* Ta2W2Cu in I4/mmm: optB88-vdW (remark: doubtful: it includes the strain energy of another functional's geometry) formation enthalpy 0.06 eV/atom
* Ni7Co in R-3m: r2SCAN meta-GGA formation enthalpy 0.09 eV/atom
* PdInSn4 in P4/mmm: DFT-LDA formation enthalpy -0.14 eV/atom
* MgTaPdAu in P4mm: PET-OMat-S (machine-learned potential) formation enthalpy -0.38 eV/atom
* La4CuAg5 in Amm2: PET-MAD-S 1.6 (machine-learned potential) formation enthalpy -0.26 eV/atom
* Sc6FeZn5 in Immm: GGA-PBEsol formation enthalpy -0.35 eV/atom
* RhPt7 in Fm-3m: GGA-PBEsol formation enthalpy 0.00 eV/atom
* Ag2MnSiSSe3 in Cm: HSE06 hybrid DFT (remark: doubtful: it includes the strain energy of another functional's geometry) formation enthalpy -0.55 eV/atom
* Hf5TaVC3 in P3m1: r2SCAN meta-GGA formation enthalpy -0.52 eV/atom
* BaTiPb2O6 in F-43m: SevenNet-0 (machine-learned potential) formation enthalpy -2.00 eV/atom
* BaTeCl6 in C2: WC (remark: doubtful) formation enthalpy -1.54 eV/atom
* Bi2Ge2O7 in C2/m: MACE-MPA-0 (machine-learned potential) formation enthalpy -1.66 eV/atom
* Ag3Sn in Imm2: MACE-MPA-0 (machine-learned potential) formation enthalpy 0.01 eV/atom; vs experiment: Ag3Sn (Pmmn): formation enthalpy -18.8 kJ/mol, or -0.0486 eV per atom (extrapolated from measurements at 327 to 427 K, at 298 K, by electromotive force measurements)
* Fe2NiB2 in P4/mbm: HSE06 hybrid DFT (remark: doubtful: it includes the strain energy of another functional's geometry) formation enthalpy -0.13 eV/atom
* HfMo2Se2Te4 in P3m1: r2SCAN+rVV10 formation enthalpy -0.64 eV/atom
* Ba4PbSeI2 in P2/m: SevenNet-0 (machine-learned potential) formation enthalpy -1.46 eV/atom
* MgPb4S5 in R-3m: MACE-MPA-0 (machine-learned potential) formation enthalpy -0.68 eV/atom
* NbCo2Si in Fm-3m: SCAN formation enthalpy -0.40 eV/atom
* Ca2ScBiSn2O9 in Cmmm: HSE06 hybrid DFT (remark: doubtful: it includes the strain energy of another functional's geometry) formation enthalpy -2.17 eV/atom
* CdGeCl4 in C2/m: DFT-LDA (remark: doubtful: it includes the strain energy of another functional's geometry) formation enthalpy -1.08 eV/atom
* RbPbBi in P6_3mc: r2SCAN meta-GGA formation enthalpy -0.38 eV/atom
* RhAgPtAl5 in P3m1: r2SCAN meta-GGA formation enthalpy -0.55 eV/atom
* AgZn2GaS2Se2 in Cm: HSE06 hybrid DFT formation enthalpy -0.70 eV/atom
* Li2HgSnS2Te2 in C2: PET-MAD-S 1.6 (machine-learned potential) formation enthalpy -0.73 eV/atom